Simulation summary

Experimentally, Pd (Fm-3m) has a volume of 14.75 Å³/atom (diffraction). With rSCAN, we obtain for Pd in Fm-3m a volume of 14.9 Å^3/atom. With optB88-vdW, we obtain for ordered Cd₀.₅Hg₀.₅S₀.₂₅Se₀.₂₅Te₀.₅ in Cmm2 a ΔE<sub>f</sub> of -0.32 eV per atom. Calculations on Ti2TaNbCu8 in C2/m with HISS yield a calculated energy band gap of 0.00 eV. When BaF2 (Fm-3m) is measured, the formation enthalpy is -1207.1 kJ/mol (298 K). With PET-MAD-S 1.6 (machine-learned potential), we obtain for cubic BaF<sub>2</sub> a ΔE<sub>f</sub> of -4.23 eV per atom.